Task: estimate the HISS result for a sheet of Ni2SeS3.
Answer: calculated widest band gap in the vicinity of the Fermi level 0.989 eV and calculated electronic gap between occupied and empty levels 0.989 eV

Task: estimate the HSE06 hybrid DFT result for triclinic AlIn5P3As3 (#1).
Answer: calculated widest band gap in the vicinity of the Fermi level 1.259 eV and calculated electronic gap between occupied and empty levels 1.259 eV

Q: What does GGA-PBEsol give for the point defect Hf_Ag in trigonal silver aluminum sulfide (#156) (1 in 9)?
A: The calculated widest band gap in the vicinity of the Fermi level is 0.861 eV and the calculated electronic gap between occupied and empty levels is 0.000 eV.
As measured, undoped AgAlS2 (I-42d) has a band gap of 3.13 eV (single crystal, room-temperature gap).

Q: What does WC give for Te substituting for Nb in ferroelectric LiNbO3 (R3c) (25% Te)?
A: The calculated widest band gap in the vicinity of the Fermi level is 1.987 eV and the calculated electronic gap between occupied and empty levels is 0.000 eV.
In experiments on undoped LiNbO3 (R3c), the band gap is 3.97 eV (optical absorption edge).

Q: What does HSE06 hybrid DFT give for the neutral point defect V_Zr in tetragonal ordered Hf0.5Zr0.5O2 (#141) (24-atom cell)?
A: The calculated widest band gap in the vicinity of the Fermi level is 3.296 eV, the total magnetization of the cell is 4 Bohr magnetons and the largest atomic spin magnetic moment is 0.503 Bohr magnetons.

Q: What does GGA-PBEsol give for the point defect As_Te in triclinic AlGaZnSe3Te (#1) (1 in 5) (remark: doubtful)?
A: The calculated widest band gap in the vicinity of the Fermi level is 1.193 eV.

Task: estimate the rSCAN result for In3Al3P2Sb4 (P1).
Answer: calculated widest band gap in the vicinity of the Fermi level 0.302 eV and calculated electronic gap between occupied and empty levels 0.302 eV

Q: What does DFT-LDA give for a neutral La interstitial in La2Se2HF (P-6m2) (24-atom cell)?
A: The calculated widest band gap in the vicinity of the Fermi level is 1.796 eV and the calculated electronic gap between occupied and empty levels is 0.000 eV.

Task: estimate the revM11 result for monoclinic CsTe4 (#14).
Answer: calculated widest band gap in the vicinity of the Fermi level 5.200 eV and calculated electronic gap between occupied and empty levels 5.200 eV

Q: What does HISS give for rhombohedral GaIn2P3 (#146)?
A: The calculated widest band gap in the vicinity of the Fermi level is 1.875 eV and the calculated electronic gap between occupied and empty levels is 1.875 eV.

Q: What does r2SCAN meta-GGA give for the neutral point defect Sn_Zn (6-fold site) in monoclinic SnZn4GeO8 (#12) (28-atom cell)?
A: The calculated widest band gap in the vicinity of the Fermi level is 0.739 eV and the calculated electronic gap between occupied and empty levels is 0.547 eV.

Q: What does HSE06 hybrid DFT give for the point defect Co_Cu (site 2 of 2) in orthorhombic Cu3BaO4 (#65) (1 in 12) (remark: doubtful)?
A: The calculated widest band gap in the vicinity of the Fermi level is 2.037 eV, the calculated electronic gap between occupied and empty levels is 2.037 eV, the total magnetization of the cell is 6 Bohr magnetons and the largest atomic spin magnetic moment is 2.598 Bohr magnetons.

Task: estimate the rev-vdW-DF2 result for monoclinic Ge5Si (#4).
Answer: calculated widest band gap in the vicinity of the Fermi level 0.543 eV and calculated electronic gap between occupied and empty levels 0.543 eV

Q: What does HSE06 hybrid DFT give for the point defect Ni_Ga (6-fold site) in monoclinic gallium oxide (25% Ni) (remark: doubtful: the cells may differ in a second way, such as a distortion that only some of them made, so their differences needn't come from the stated change)?
A: The calculated widest band gap in the vicinity of the Fermi level is 1.303 eV and the calculated electronic gap between occupied and empty levels is 1.303 eV.
In experiments on undoped Ga2O3 (β, C2/m), the band gap is 4.85 eV.

Task: estimate the HSE06 hybrid DFT result for triclinic Cd3Pb3S5Se (#1).
Answer: calculated widest band gap in the vicinity of the Fermi level 1.541 eV and calculated electronic gap between occupied and empty levels 1.541 eV

Q: What does HSE06 hybrid DFT give for the neutral point defect V_Ga in a sheet of gallium selenide (36-atom cell)?
A: The calculated widest band gap in the vicinity of the Fermi level is 1.357 eV, the total magnetization of the cell is 1 Bohr magnetons and the largest atomic spin magnetic moment is 0.040 Bohr magnetons.

Q: What does HSE12s give for the neutral point defect V_O (next to 1 Ca and 3 In) in monoclinic InCaO2Cl (#12) (30-atom cell)?
A: The calculated widest band gap in the vicinity of the Fermi level is 2.695 eV and the calculated electronic gap between occupied and empty levels is 2.695 eV.

Q: What does HSE06 hybrid DFT give for the neutral point defect O_i in tetragonal lanthanum vanadate (#88) (48-atom cell)?
A: The calculated widest band gap in the vicinity of the Fermi level is 4.390 eV and the calculated electronic gap between occupied and empty levels is 4.390 eV.
Measurements on undoped LaVO4 (monoclinic monazite, P21/c) find a band gap of 3.5 eV (powder).

Q: What does HISS give for Ca2Al2O5 (Ima2)?
A: The calculated widest band gap in the vicinity of the Fermi level is 6.266 eV and the calculated electronic gap between occupied and empty levels is 6.266 eV.

Task: estimate the r2SCAN meta-GGA result for a neutral O vacancy (site 2 of 4) in SrSnO3 (C2221) (40-atom cell).
Answer: calculated widest band gap in the vicinity of the Fermi level 0.974 eV and calculated electronic gap between occupied and empty levels 0.974 eV
Experimentally, SrSnO3 (Pnma) has an optical gap of 3.88 eV (298 K, direct allowed transition, undoped, UV-visible absorption).

Q: What does HSE06 hybrid DFT give for the point defect In_Al in alpha-sodium hexafluoroaluminate (1 in 4)?
A: The calculated widest band gap in the vicinity of the Fermi level is 8.281 eV and the calculated electronic gap between occupied and empty levels is 8.281 eV.

Q: What does HISS give for F substituting for O (site 4 of 5) in Y4HfZrO10 (P-1) (1 in 20)?
A: The calculated widest band gap in the vicinity of the Fermi level is 4.765 eV, the calculated electronic gap between occupied and empty levels is 1.824 eV, the total magnetization of the cell is 1 Bohr magnetons and the largest atomic spin magnetic moment is 0.212 Bohr magnetons.

Task: estimate the DD-r²SCANH result for the point defect Ti_Bi in monoclinic Bi2S3O12 (#15) (1 in 4) (remark: doubtful).
Answer: calculated widest band gap in the vicinity of the Fermi level 5.363 eV

Task: estimate the HSE06 hybrid DFT result for the point defect Cu_Ga in orthorhombic lanthanum gallate (1 in 8).
Answer: calculated widest band gap in the vicinity of the Fermi level 2.689 eV, calculated electronic gap between occupied and empty levels 2.581 eV, total magnetization of the cell 2 Bohr magnetons and largest atomic spin magnetic moment 1.092 Bohr magnetons
In experiments on undoped LaGaO3 (Pnma), the band gap is 4.4 eV.

Task: estimate the DFT-LDA result for the neutral point defect Sb_S in orthorhombic antimony sulfobromide (#62) (24-atom cell).
Answer: calculated widest band gap in the vicinity of the Fermi level 0.838 eV and calculated electronic gap between occupied and empty levels 0.000 eV
When undoped SbSBr (Pnma) is measured, the band gap is 2.2 eV (single crystal, photoconductivity spectrum).

Q: What does mBJ give for the neutral point defect V_Pt in pyrite platinum diphosphide (24-atom cell)?
A: The calculated widest band gap in the vicinity of the Fermi level is 0.473 eV and the calculated electronic gap between occupied and empty levels is 0.000 eV.

Task: estimate the GGA-PBEsol result for the point defect C_P in orthorhombic Mg3Rb2GeP4 (#21) (1 in 16) (remark: doubtful).
Answer: calculated widest band gap in the vicinity of the Fermi level 0.491 eV

Task: estimate the r2SCAN meta-GGA result for the point defect S_F in tetragonal CuBaSeF (#129) (1 in 8).
Answer: calculated widest band gap in the vicinity of the Fermi level 1.827 eV and calculated electronic gap between occupied and empty levels 0.000 eV
Experimentally, undoped CuBaSeF (P4/nmm) has a band gap of 3.0 eV (optical measurement).

Task: estimate the r2SCAN meta-GGA result for KGaPH (P3m1).
Answer: calculated widest band gap in the vicinity of the Fermi level 2.335 eV and calculated electronic gap between occupied and empty levels 2.335 eV

Q: What does GW (G0W0 from r²SCAN) give for the point defect Mn_Zn in zinc selenide (1 in 16)?
A: The calculated widest band gap in the vicinity of the Fermi level is 2.216 eV and the calculated electronic gap between occupied and empty levels is 2.216 eV.
In experiments on undoped ZnSe (F-43m), the band gap is 2.7 eV (bulk).

Q: What does r²SCAN+D4 give for the point defect Sb_Se in monoclinic ordered InTe0.5Se0.5 (#8) (1 in 9)?
A: The calculated widest band gap in the vicinity of the Fermi level is 0.502 eV and the calculated electronic gap between occupied and empty levels is 0.000 eV.

Task: estimate the HSE06 hybrid DFT result for the point defect Eu_La in rhombohedral TaLaBa2O6 (#148) (1 in 4) (remark: doubtful).
Answer: calculated widest band gap in the vicinity of the Fermi level 3.647 eV